r2SCAN run on tetragonal Fe2IrPd (space group P4/mmm, tetragonal), +0.8% equibiaxial strain in (001) finished: magnetic moment per atom = 0.00 μB per atom
PW91 run on aluminum nitride (AlN) finished: V/N = 10.6 Å³ per atom; vs measured: volume = 10.43 Å³/atom (diffraction)
PBE run on orthorhombic Ta3Mn3Sb2 (space group Pmm2, orthorhombic), +1.2% equibiaxial strain in (010) finished: V/N = 16.9 Å³ per atom
PBEsol run on cubic lanthanum aluminate (space group Pm-3m, cubic), +4.5% equibiaxial strain in (111) (remark: without LO-TO splitting) finished: ω_max(Γ) = 616 cm⁻¹
SevenNet-0 (machine-learned potential) run on trigonal In2AlP3 (space group P3m1, trigonal) finished: formation energy per atom = -0.34 eV atom⁻¹
PBE+D3(BJ) run on Ag2Ga2Se3Te (space group P3m1) finished: theoretical band gap = 0.00 eV
PBE run on orthorhombic ordered Ge0.5Si0.5O2 (space group Cmmm, orthorhombic), +3% uniaxial deformation along [010] finished: V/N = 9.1 Å³ per atom
PBE run on trigonal Ta2WMo2C5 (space group P3m1, trigonal), +3% biaxial strain parallel to (0001), zero out-of-plane strain finished: electronic density of states near the Fermi level (within about 0.2 eV) = 0.432 states/eV per atom
PBEsol run on magnesium oxide (MgO), sheet finished: ionization energy = 5.01 eV
WC run on tetragonal ordered K0.5Cs0.5Cl0.5I0.5 (space group P4/mmm, tetragonal), at 2 GPa (remark: doubtful) finished: harmonic average of the effective mass of holes over crystal directions = 0.785 m₀
PBEsol run on hexagonal close-packed lithium finished: electronic density of states near the Fermi level (within about 0.2 eV) = 0.492 states/eV per atom, average Fermi velocity = 7.657 10⁵ m/s
LDA run on rhombohedral ordered Sn0.4Ge0.2Si0.4 (space group R3m, rhombohedral), -2% equibiaxial strain in (0001) finished: electronic density of states near the Fermi level (within about 0.2 eV) = 0.040 states/eV per atom, strain energy = 10.20 meV atom⁻¹, mean biaxial stress (tension positive) = -3.340 GPa